{"compound": "PbMgS2", "space_group": "R3m", "system": "at 4 GPa", "method": "DFT-LDA", "lattice constant a [Å]": 3.895, "lattice constant c [Å]": 22.70, "density [g/cm³]": 4.938, "mean distance to the nearest neighbour [Å]": 2.456, "shortest distance from Pb to its first shell of neighbours [Å]": 2.680, "longest distance from Pb to its first shell of neighbours [Å]": 2.680}
{"compound": "Ba4InNbO8", "space_group": "C2/m", "system": "at 12 GPa", "method": "r2SCAN meta-GGA", "lattice constant a [Å]": 13.68, "lattice constant b [Å]": 4.030, "lattice constant c [Å]": 8.104, "density [g/cm³]": 6.899, "mean distance to the nearest neighbour [Å]": 2.159, "shortest distance from In to its first shell of neighbours [Å]": 2.015}
{"compound": "Pb2ZrTiO6 (lead zirconate titanate 50/50)", "space_group": "Pmm2", "system": "-4.5% uniaxial strain along [010]", "method": "DFT (PBEsol)", "lattice constant a [Å]": 4.005, "lattice constant b [Å]": 7.583, "lattice constant c [Å]": 4.494, "density [g/cm³]": 7.901, "mean distance to the nearest neighbour [Å]": 2.021, "shortest distance from Zr to its first shell of neighbours [Å]": 1.951}
{"compound": "Mn4Pb2O9F2", "space_group": "C2/m", "method": "PBE+U", "lattice constant a [Å]": 14.29, "lattice constant b [Å]": 3.825, "lattice constant c [Å]": 10.17, "β of the conventional cell [°]": 132.7}
{"compound": "In3Se2S", "space_group": "Cm", "system": "-3% biaxial strain in the (001) plane", "method": "PBE+D3(BJ)", "lattice constant a [Å]": 20.06, "lattice constant b [Å]": 3.867, "lattice constant c [Å]": 8.709, "density [g/cm³]": 5.436, "mean distance to the nearest neighbour [Å]": 2.574, "shortest distance from In to its first shell of neighbours [Å]": 2.520}
{"compound": "Hf4CoCu", "space_group": "C2/m", "method": "DFT (PBE)", "lattice constant a [Å]": 11.27, "lattice constant b [Å]": 3.181, "lattice constant c [Å]": 6.383, "density [g/cm³]": 12.67, "mean distance to the nearest neighbour [Å]": 2.781, "β of the conventional cell [°]": 106.6}
{"compound": "Na2KS3", "space_group": "Amm2", "method": "DFT (PBE)", "lattice constant a [Å]": 5.636, "lattice constant b [Å]": 13.71, "lattice constant c [Å]": 8.015, "density [g/cm³]": 1.944, "mean distance to the nearest neighbour [Å]": 2.563}
{"compound": "Cs6OCl4", "space_group": "R-3c", "system": "-1% biaxial strain in the (0001) plane", "method": "DFT (PBE)", "lattice constant a [Å]": 13.44, "lattice constant c [Å]": 17.05, "density [g/cm³]": 3.568, "mean distance to the nearest neighbour [Å]": 3.123, "shortest distance from Cl to its first shell of neighbours [Å]": 3.478, "longest distance from Cl to its first shell of neighbours [Å]": 3.878, "lab value": "unstrained Cs6OCl4 (R-3c): a = 13.247, c = 16.58 Å (diffraction)"}
{"compound": "ordered PbS0.875Se0.125", "space_group": "P2/m", "system": "+0.75% biaxial strain in the (001) plane", "method": "r2SCAN meta-GGA", "lattice constant a [Å]": 7.405, "lattice constant b [Å]": 4.275, "lattice constant c [Å]": 13.97, "density [g/cm³]": 7.481, "mean distance to the nearest neighbour [Å]": 2.997, "shortest distance from S to its first shell of neighbours [Å]": 2.985}
{"compound": "Ga6AlP2As5", "space_group": "Cm", "system": "-1% uniaxial strain along [100]", "method": "DFT (PBE)", "lattice constant a [Å]": 17.30, "lattice constant b [Å]": 4.030, "lattice constant c [Å]": 9.825, "density [g/cm³]": 4.598, "mean distance to the nearest neighbour [Å]": 2.432, "shortest distance from Al to its first shell of neighbours [Å]": 2.391}
{"compound": "NbW6", "space_group": "Fmmm", "system": "-0.5% uniaxial strain along [001]", "method": "DFT (PBE)", "lattice constant a [Å]": 3.202, "lattice constant b [Å]": 4.532, "lattice constant c [Å]": 31.55, "density [g/cm³]": 17.35, "mean distance to the nearest neighbour [Å]": 2.746, "shortest distance from W to its first shell of neighbours [Å]": 2.739}
{"compound": "Nd2NiB10", "space_group": "Pbam", "method": "DFT (PBE)", "lattice constant a [Å]": 5.627, "lattice constant b [Å]": 11.23, "lattice constant c [Å]": 4.195, "lab value": "a = 5.625, b = 11.207, c = 4.182 Å (diffraction, on the paper's own axes)"}
{"compound": "ZrBr4 (zirconium(IV) bromide)", "space_group": "P2/c", "system": "-1.5% biaxial strain in the (001) plane", "method": "r²SCAN+D3(BJ)", "lattice constant a [Å]": 6.600, "lattice constant b [Å]": 7.686, "lattice constant c [Å]": 6.581, "density [g/cm³]": 4.295, "mean distance to the nearest neighbour [Å]": 2.549, "shortest distance from Br to its first shell of neighbours [Å]": 2.478, "lab value": "unstrained ZrBr4 (cubic, Pa-3): density = 3.98 g/cm³ (298 K)"}
{"compound": "HfTi3", "space_group": "Imm2", "system": "+1.2% uniaxial strain along [100]", "method": "DFT (PBEsol)", "lattice constant a [Å]": 3.027, "lattice constant b [Å]": 9.361, "lattice constant c [Å]": 5.102, "density [g/cm³]": 7.400, "mean distance to the nearest neighbour [Å]": 2.881, "shortest distance from Ti to its first shell of neighbours [Å]": 2.870}
{"compound": "2H-carborundum", "method": "DFT (PBE)", "lattice constant a [Å]": 3.097, "lattice constant c [Å]": 5.083, "density [g/cm³]": 3.155, "mean distance to the nearest neighbour [Å]": 1.896, "shortest distance from Si to another atom [Å]": 1.896, "lab value": "a = 3.081, c = 5.039 Å (α, wurtzite), density = 3.2 g/cm³ (2H wurtzite, single crystal, X-ray density, X-ray diffraction)"}
{"compound": "pilsenite (Bi4Te3)", "space_group": "R-3m", "method": "PBE+D3(BJ)", "lattice constant a [Å]": 4.446, "lattice constant c [Å]": 41.52, "density [g/cm³]": 8.541, "mean distance to the nearest neighbour [Å]": 3.101, "lab value": "a = 4.43, c = 41.87 Å (laitakarite type), density = 8.45 g/cm³ (pilsenite)"}
{"compound": "W2Ni3B5", "space_group": "Imm2", "method": "DFT (PBE)", "lattice constant a [Å]": 2.889, "lattice constant b [Å]": 14.85, "lattice constant c [Å]": 4.571}
{"compound": "SmY2O4Cl", "space_group": "P4/mmm", "system": "at 3 GPa", "method": "DFT (PBE)", "lattice constant a [Å]": 3.898, "lattice constant c [Å]": 8.825, "density [g/cm³]": 5.296, "mean distance to the nearest neighbour [Å]": 2.346, "mean distance from the Sm site to its 8 nearest neighbours [Å]": 2.422}
{"compound": "orthorhombic distrontium silicide", "method": "DFT (PBE)", "lattice constant a [Å]": 8.130, "lattice constant b [Å]": 5.151, "lattice constant c [Å]": 9.610, "density [g/cm³]": 3.356, "mean distance to the nearest neighbour [Å]": 3.210, "shortest distance from Si to its first shell of neighbours [Å]": 3.184, "lab value": "a = 8.11, b = 5.15, c = 9.54 Å (diffraction, on the paper's own axes)"}
{"compound": "Co5Ni3SiGe3", "space_group": "P3m1", "system": "at 12 GPa", "method": "DFT (PBEsol)", "lattice constant a [Å]": 3.874, "lattice constant c [Å]": 9.706, "density [g/cm³]": 9.432, "mean distance to the nearest neighbour [Å]": 2.292, "shortest distance from Si to its first shell of neighbours [Å]": 2.241, "longest distance from Si to its first shell of neighbours [Å]": 2.559}
{"compound": "Ba2LaRuO6", "space_group": "P-1", "system": "+2% uniaxial strain along [100]", "method": "DFT (PBEsol)", "lattice constant a [Å]": 6.081, "lattice constant b [Å]": 5.964, "lattice constant c [Å]": 6.036, "density [g/cm³]": 6.618, "mean distance to the nearest neighbour [Å]": 2.148, "shortest distance from Ru to its first shell of neighbours [Å]": 1.954}
{"compound": "Co3Cu3Sn2", "space_group": "Pmm2", "system": "+2.4% uniaxial strain along [100]", "method": "DFT (PBEsol)", "lattice constant a [Å]": 4.341, "lattice constant b [Å]": 5.287, "lattice constant c [Å]": 4.552, "density [g/cm³]": 9.613, "mean distance to the nearest neighbour [Å]": 2.522, "shortest distance from Cu to its first shell of neighbours [Å]": 2.470}
{"compound": "YNbPtZn", "space_group": "Pm", "system": "+1% biaxial strain in the (001) plane", "method": "DFT (PBE)", "lattice constant a [Å]": 3.447, "lattice constant b [Å]": 4.502, "lattice constant c [Å]": 5.169, "density [g/cm³]": 9.322, "mean distance to the nearest neighbour [Å]": 2.698, "shortest distance from Nb to its first shell of neighbours [Å]": 2.639}
{"compound": "RbAu3S2", "space_group": "C2/m", "system": "-2.25% uniaxial strain along [010]", "method": "r2SCAN meta-GGA", "lattice constant a [Å]": 19.86, "lattice constant b [Å]": 4.327, "lattice constant c [Å]": 8.465, "density [g/cm³]": 7.421, "mean distance to the nearest neighbour [Å]": 2.476, "shortest distance from S to its first shell of neighbours [Å]": 2.297}